Calculated properties

LiCuAl2Se4 [I-4] / r²SCAN / wavenumber of the lowest-lying optical phonon at the Brillouin zone centre (negative if imaginary) 70.77 cm⁻¹ / relative permittivity ε_r (electronic contribution, averaged over directions) 5.697 / mean long-wavelength refractive index 2.387 / signed birefringence (n_ε − n_ω) -0.015
BaMgAl3 [I-4m2] / OFR2 / E_f -0.25 eV atom⁻¹
Lu2SiS [R-3m] / GGA-PBEsol / compression modulus 81 GPa
Ti3Mo4 [R-3m] / r²SCAN / average DOS within approximately ±0.2 eV of the Fermi level 1.158 states/eV per atom
vanadium monosulfide (VS) [P-6m2] / TM / mean atomic volume 13.0 A^3/atom; vs experiment: VS (P63/mmc): volume 14.21 Å³/atom (diffraction)
InGaSSe [P63mc] / vdW-DF / E_f -0.65 eV atom⁻¹
TiBiSe2 [P-6m2] / LDA (VWN) / average v_F 3.591 10⁵ m/s / spin polarization ratio near the Fermi energy 0.29 % / largest on-site spin moment 0.163 μ_B
Co4PtNi [P6/mmm], at 9 GPa / BLYP / average DOS within approximately ±0.2 eV of the Fermi level 1.126 states/eV per atom / spin polarization ratio near the Fermi energy -78.06 % / largest on-site spin moment 1.707 μ_B
Zr3Pd4Bi2As2 [I-42m] / r2SCAN+SOC / hole effective mass m_h* harmonically averaged over directions 0.504 m_e / excess enthalpy over a mechanical mixture of I-42m Zr3Pd4As4 and I-42m Zr3Pd4Bi4 41.14 meV per atom
ordered W0.5Mo0.5Rh [Pmmm] / r²SCAN (remark: doubtful) / average v_F 6.205 10⁵ m/s
ZnIn2S2Se2 [P1], at 6 GPa / SCAN0 / calculated minimum direct band gap 3.178 eV
AgCu5 [P4/mmm], +1.5% uniaxial strain along [110], other dimensions held / EAM (force field) / strain energy per atom 1.682 meV per atom / uniaxial stress (tension positive) 2.781 GPa
Ga2Al3N5 [I4/mmm], at 6 GPa / r²SCAN / calculated bandgap energy 2.76 eV; vs experiment: Al0.6Ga0.4N (alloy, wurtzite, P63mc): band gap 4.72 eV (film, 295 K, optical transmission)
AlRuGa [Cmcm], on the lattice of MgRuGa / HSE / calculated bandgap energy 0.00 eV
Sn6SiC [P3m1], -0.75% biaxial strain in the (0001) plane / r²SCAN / lattice parameter a 4.247 Å / c-axis lattice parameter 14.34 Å / density 5.576 g cm⁻³ / mean nearest-neighbour (NN) spacing 2.518 Å / minimum first-shell distance around C 2.188 Å / maximum first-shell bond length around carbon 2.188 Å
Cd2HgZnSe3S [Pmm2] / Stillinger-Weber (force field) / compression modulus 61 GPa
Mg3Pt2Au [P4/mmm] / revTPSS (remark: doubtful: it includes the strain energy of another functional's geometry) / E_f -0.69 eV atom⁻¹
GeSi11 [P3m1] / HSE / calculated bandgap energy 0.97 eV
ordered Zn0.75Hg0.25Sn2 [Pm-3m] / GGA-PBEsol / E_f 0.06 eV atom⁻¹
MoAu [P21/m] / r²SCAN / density 14.38 g cm⁻³ / mean nearest-neighbour (NN) spacing 2.623 Å / lattice parameter a 2.773 Å / b-axis length 3.106 Å / c-axis lattice parameter 7.870 Å / ∠(a, c) of the conventional cell 93.28 deg
MgHg4S3Te2 [R3m] / HSE / calculated bandgap energy 0.00 eV
Cs2Be2Br3Cl3 [P1] / GGA-PBEsol / Hill shear modulus 4.03 GPa / aggregate Young's modulus Y (VRH) 10.55 GPa / Γ-point frequency of the computational cell's topmost phonon branch 612.6 cm⁻¹ / excess enthalpy over a mechanical mixture of C2/m CsBeCl3 and C2/m CsBeBr3 -2.807 meV per atom / polycrystalline Poisson's ratio ν (Hill average) 0.308 / longitudinal wave velocity of the polycrystalline aggregate 2.074 km s⁻¹
ordered Ga0.2Al0.8Sb [Cm] / PET-OMat-S+D3(BJ) (machine-learned potential) / Hill shear modulus 28.24 GPa / aggregate Young's modulus Y (VRH) 71.85 GPa / polycrystalline Poisson's ratio ν (Hill average) 0.272 / empirical Vickers hardness estimate 4.264 GPa / longitudinal wave velocity of the polycrystalline aggregate 4.482 km s⁻¹ / transverse wave speed c_T in a polycrystalline solid 2.507 km s⁻¹
NiAs-type niobium monosulfide [P63/mmc], -1.5% biaxial strain in the (10-10) plane / GGA-PBEsol / wavenumber of the lowest-lying optical phonon at the Brillouin zone centre (negative if imaginary) 156.7 cm⁻¹
CuSi [Immm], at 7.5 GPa / r²SCAN / lattice parameter a 2.479 Å / b-axis length 3.552 Å / c-axis lattice parameter 11.90 Å / density 5.809 g cm⁻³ / mean nearest-neighbour (NN) spacing 2.370 Å / minimum first-shell distance around Cu 2.389 Å
Ag2ZnSiS3Se [Cm] / MACE-MPA-0 (machine-learned potential) (remark: without LO-TO splitting) / highest phonon wavenumber at q = 0 (without LO–TO splitting) 454 cm⁻¹
AlPSSe3 [P1] / PBEsol+D3 / wavenumber of the lowest-lying optical phonon at the Brillouin zone centre (negative if imaginary) 65.31 cm⁻¹
Na4RaP2 [R-3m] / HSE (remark: without LO-TO splitting) / highest phonon wavenumber at q = 0 (without LO–TO splitting) 240 cm⁻¹
Al3BP3As [Pmm2], -1% biaxial strain in the (001) plane / MS2 / calculated bandgap energy 0.94 eV
wurtzite gallium phosphide / GGA-PBEsol (remark: without LO-TO splitting) / highest phonon wavenumber at q = 0 (without LO–TO splitting) 366 cm⁻¹; vs experiment: GaP (zinc blende, F-43m): highest zone-centre phonon 367.3 cm⁻¹ (300 K, Raman scattering)
Pd3CuSn2 [P4/mmm] / MACE-MPA-0 (machine-learned potential) / wavenumber of the lowest-lying optical phonon at the Brillouin zone centre (negative if imaginary) 49.92 cm⁻¹
copper(I) dicyanamide (CuC2N3) [Cmcm] / r²SCAN / calculated minimum direct band gap 2.858 eV